DFT results

Measurements on H2SO4 (C2/c) at ambient pressure find a volume of 11.15 Å³/atom (diffraction). When H$_{2}$SO$_{4}$ in C2/c, no. 15 (at 1.5 gigapascals) is calculated with HSE06+D3(BJ), the volume is 10.0 Å³ per atom. When SrPdAg in P$\bar{6}$m2, no. 187 is calculated with DFT-r2SCAN, the density of states within about 0.2 eV of the Fermi level is 0.302 states/eV per atom, the mean Fermi velocity is 8.738 10⁵ m/s, the Drude plasma energy (mean over directions) is 4.894 eV, the Drude plasma energy (in the basal plane) is 5.442 eV, the Drude plasma energy (along c) is 3.553 eV and the resistivity times mean free path, ρλ (mean over directions) is 17.68 10⁻¹⁶ Ω m². In experiments on unstrained ScNbO4 (monoclinic wolframite-type, P2/c), the band gap is 4.8 eV (powder, UV-vis diffuse reflectance). We ran DFT-HSE06 on ScNbO$_{4}$ in C2/m, no. 12 (keeping the AlNbO$_{4}$ lattice) and found that its calculated smallest direct gap is 5.527 eV. We ran PET-OMAD-S (machine-learned potential) on Cs$_{2}$Ba$_{2}$AsSb in P4mm, no. 99 and found that its formation energy is -0.75 eV per atom. We ran OFR2 on PtPdNi2Si2 in P4mm and found that its volume is 12.5 Å³ per atom. When NbMoSi$_{4}$C$_{6}$ in P3m1, no. 156 is calculated with DFT-HSE06, the volume is 11.3 Å³ per atom. When AlNb$_{2}$Mo$_{2}$W in Cm, no. 8 is calculated with HSEsol, the density of states within about 0.4 eV of the Fermi level is 0.579 states/eV per atom and the energy of mixing from AlNb2Mo3 and AlNb2W3 in the Cmmm structure is 5.189 meV/atom. We ran HSE03 on VMo$_{5}$ in Cmmm, no. 65 and found that its calculated band gap is 0.00 eV.